Calculated properties

Formula  Space group  System  Method  Result  lab value
BaGaSnH  P-3m1  -  r²SCAN with spin-orbit coupling  bandgap computed using r2SCAN with SOC 0.30 eV  -
YbMgBi2  P4/nmm  -  r²SCAN  mass per unit volume 8.79 g/cc; energy above the convex hull of competing phases 36 meV atom⁻¹; cohesive energy (E_coh) 2.68 eV per atom; DOS at the Fermi level 0.63 per eV per atom  -
VCoSi  Pnma  -  r²SCAN  formation energy -0.54 eV per atom  -
VSbO4 (vanadium antimonate)  C2  -  at 0 K, r²SCAN  largest linear electro-optic coefficient at constant strain 15.68 pm/V; largest n³r at constant strain 236.3 pm/V; best-direction ratio of clamped n³r to the dielectric constant along the field 11.26 pm/V  -
RbMgScF6  F-43m  temperature: 300  Boltzmann equation in PET-MAD (on a structure that the potential relaxed and DFT didn't)  average phonon thermal conductivity at room temperature from Boltzmann transport with an ML potential 4.30 W/m-K; κ_L along the highest-κ_L direction (BTE, MLIP, 300 K) 4.30 W/m-K; smallest principal value of the MLIP-based BTE lattice thermal conductivity tensor at room temperature 4.30 W/m-K; max/min LTC anisotropy at room temperature (MLIP-BTE) 1.00; average lattice thermal conductivity without isotope scattering at room temperature from the Boltzmann transport equation with a machine-learned interatomic potential 4.30 W/m-K; MLIP-BTE average phonon linewidth normalized by frequency at room temperature 2.4 %  -
DyPt2Ga2  P4/nmm  -  r²SCAN  orientationally averaged coefficient of linear thermal expansion α_L at room temperature from fully quasiharmonic r²SCAN calculations 11.4 ppm/°C; r²SCAN fraction of the positive part of CTE(300 K) compensated by modes with γ_i < 0 1 %  -
KB3O5 (potassium triborate)  C2  -  HSE06  calculated minimum vertical gap between the valence and conduction bands 7.28 eV  -
MgSn4O2(BO3)2  P-4  -  a fit to the RPA's screening (on r²SCAN's bands)  screening parameter 1.20 Å⁻¹  -
ScTaS4  C2  -  r²SCAN, of the electrons alone, at long wavelengths  refractive index n 2.820; optical birefringence 0.921  -
Na3(SeO4)F  P-43m  -  r²SCAN, of the electrons alone, at long wavelengths  refractive index n 1.508; optical birefringence 0.000  -
CaNH (calcium imide)  R3m  -  r²SCAN  static dielectric constant κ 21.3  -
LiCu3S  P4/nmm  -  PBEsol  formation energy -0.36 eV per atom  -
Li2Hg3PbBi4  P4/mmm  -  PBEsol  average volume per atom 26.0 Å3/atom  -
YZn3  Pnma  -  r²SCAN+rVV10  average volume per atom 17.8 Å3/atom  volume = 18.62 Å³/atom (diffraction)
GeSbAsSe4  R3m  -  r²SCAN+rVV10  DOS effective mass of electrons m_de 0.95 m_0; smallest principal value of the conduction-band effective mass tensor 0.20 m_0; largest principal value of the conduction-band effective mass tensor 0.56 m_0; interband spacing to the next-higher band at the electron band edge 0.50 eV; hole DOS mass 0.44 m_0; m_h* along the lightest direction 0.28 m_0  -
B19 Mg0.5Cd0.5  -  -  r²SCAN  total magnetic moment per atom 0.00 Bohr magnetons per atom  -
ScTi2B4C  R-3m  -  PBEsol  total magnetic moment per atom 0.00 Bohr magnetons per atom  -
TiGePo  I4/mmm  -  r²SCAN+rVV10  mass per unit volume 8.01 g/cc; energy above the convex hull of competing phases 73 meV atom⁻¹; cohesive energy (E_coh) 4.24 eV per atom; DOS at the Fermi level 0.12 per eV per atom  -
Hf3InC2 MAX phase  -  -  r²SCAN+rVV10  transport spin polarisation P_t (negative for minority spin) 0.0 %; root mean square Fermi velocity 5.92 10⁵ m/s; lowest intraband plasma frequency over all polarization directions 1.49 eV; electron mean free path–resistivity product λρ_0 23.2 10⁻¹⁶ Ω m²; resistivity times electron mean free path along the axis where the product is smallest 16.6 10⁻¹⁶ Ω m²; resistivity scaling figure of merit ρ_0 × λ (worst axis) 109.7 10⁻¹⁶ Ω m²  -
ZrTa3H4  P2/m  -  r²SCAN  mass per unit volume 12.35 g/cc; energy above the convex hull of competing phases 102 meV atom⁻¹; cohesive energy (E_coh) 5.13 eV per atom; DOS at the Fermi level 0.25 per eV per atom  -
NaSrAs  P-62m  -  r²SCAN  static dielectric constant κ 15.9  -
Li2CaTiO4  I-42m  -  PBE  average volume per atom 11.6 Å3/atom  -
TiNb4Cu  P4/nmm  -  r²SCAN  α²F-weighted log-average phonon energy from r2SCAN 13.3 meV; λ_L (clean limit, r2SCAN) 52 nm; intrinsic coherence length ξ_0 from r²SCAN 18 nm; superconducting gap variation over the Fermi surface (r2SCAN) 32 %; twice the first moment of the Eliashberg function α²F(ω) in r2SCAN 339 meV²; thermodynamic critical field H_c at 0 K 247 mT  -
K2LaClF4  P4/mmm  -  r²SCAN+rVV10  total magnetic moment per atom 0.00 Bohr magnetons per atom  -
LaBeGeH  P3m1  -  HSE06  total magnetic moment per atom 0.00 Bohr magnetons per atom  -
NbTe4I  P-1  -  r²SCAN+D4  DOS effective mass of electrons m_de 2.61 m_0; smallest splitting between the lowest and next conduction bands near the conduction band minimum 0.72 eV; smallest principal value of the conduction-band effective mass tensor 0.39 m_0; largest principal value of the conduction-band effective mass tensor 3.32 m_0; interband spacing to the next-higher band at the electron band edge 0.97 eV; hole DOS mass 2.26 m_0  -
Na2Mo2O7 (disodium dimolybdate)  P21  -  r²SCAN+rVV10  total magnetic moment per atom 0.00 Bohr magnetons per atom  -
ScSI  Pmmn  -  DD-RSH-CAM with spin-orbit coupling  calculated band gap 2.95 eV  -
Sr2PbSe3  P-3m1  -  DD-r²SCANH with spin-orbit coupling  difference between the lowest direct and fundamental band gaps (E_dir − E_g) in DD-r2SCANH 0.00 eV  -
Rb2KPOS3  Cm  -  r²SCAN  average volume per atom 26.7 Å3/atom  -
MoTc3Al2B4  Amm2  wavelength: 633, thickness: 10  r²SCAN  CIELAB chroma 2; solar absorptance of a flat surface 50 %; daylight transmittance at a film thickness of 10 nm 13 %; width of the energy window where the principal components of Re ε differ in sign 0.00 eV; 633 nm reflectivity contrast between light polarizations 12 points  -
Ba2Pd4Sb2S  P-3m1  wavelength: 633, thickness: 10  PBEsol  minimum plasma frequency over polarization directions 0.50 eV; reflectivity R(λ = 633 nm) 46 %; quasi-static Q_LSPR (−ε_1/ε_2) at 633 nm 0.21; perceptual lightness L* 67; a* (CIE 1976 L*a*b*) 6; CIELAB yellow-blue coordinate b* 10  -